## MgLaIrGe₂ (I-4m2), uniaxial strain ∥ [001]: +3.6%
BLYP results
V/N: 21.4 Å3/atom

## C₁₄H₁₄Br₂N₂OZn (P-1)
SevenNet-0 (machine-learned potential) results
remark: doubtful: it includes the strain energy of another functional's geometry
ΔEf: -0.25 eV atom⁻¹

## CaHfN2 (Imma), P-1 order
HLE17 results
density of electronic states g(E) within roughly 0.4 eV on either side of the Fermi level: 0.081 states/eV per atom

## LaAu₂ZnGe (P4/nmm), using the LaAu₂ZnSn cell parameters
mBEEF results
calculated bandgap energy: 0.00 eV

## MgSc₂S₄ (magnesium scandium sulfide) (R-3m), under +1.8% shear between [11-20] and [1-100]
HSE06+D3(BJ) results
calculated lowest direct band-gap energy E_dir: 3.225 eV
hole eff. mass (directional harmonic avg.): 1.385 m0
experiment: unstrained MgSc2S4 (Fd-3m): band gap = 3.0 eV (powder, 300 K, optical)

## Cd₄SSe₂Te (P4/mmm)
DFT-PBEsol results
lowest optical phonon frequency at Γ (imaginary shown as negative): 18.26 cm⁻¹

## Ga3BAs4 (Cm)
SevenNet-l3i5+D3(BJ) (machine-learned potential) results
bulk modulus B: 55 GPa

## HfNb3Si2C6 (P3m1), on the lattice of HfTi3Si2C6
rMS-RPBEl results
density of electronic states g(E) within roughly 0.4 eV on either side of the Fermi level: 0.356 states/eV per atom

## HfZr7C4P (R3m)
DFT-PBEsol results
density of electronic states g(E) within roughly 0.4 eV on either side of the Fermi level: 0.424 states/eV per atom
Voigt–Reuss–Hill shear modulus: 89.90 GPa
Young's modulus (Voigt–Reuss–Hill average): 222.1 GPa
c11: 316.0 GPa
c12: 74.01 GPa
c13: 73.13 GPa

## ScFeC2 (Amm2)
SevenNet-0 (machine-learned potential) results
lowest optical phonon frequency at Γ (imaginary shown as negative): 169.7 cm⁻¹

## VCuTe₂ (P2₁/m), ↑↑↓↓ spin order
DFT-PBEsol results
net magnetic moment μ: 0.00 Bohr magnetons per atom

## RbKNaSb (P63mc)
DFT-r2SCAN results
calculated lowest direct band-gap energy E_dir: 0.766 eV

## TiTaS₂Te₂ (P3m1)
rev-vdW-DF2 results
density of electronic states g(E) within roughly 0.2 eV on either side of the Fermi level: 0.620 states/eV per atom

## W₂Si₃ (C2/m)
PET-OMAD-S (machine-learned potential) results
ΔEf: 0.00 eV atom⁻¹

## Ti₂W₇ (P-3m1), using the Hf₂W₇ cell parameters
DFT-r2SCAN results
nearest-neighbor distance averaged over all atoms: 2.740 angstrom
mean distance between the titanium site and the 14 closest atoms: 2.976 angstrom

## Ba₂ZnSeO₆ (R-3m)
mBJ results
me*: 0.49 m0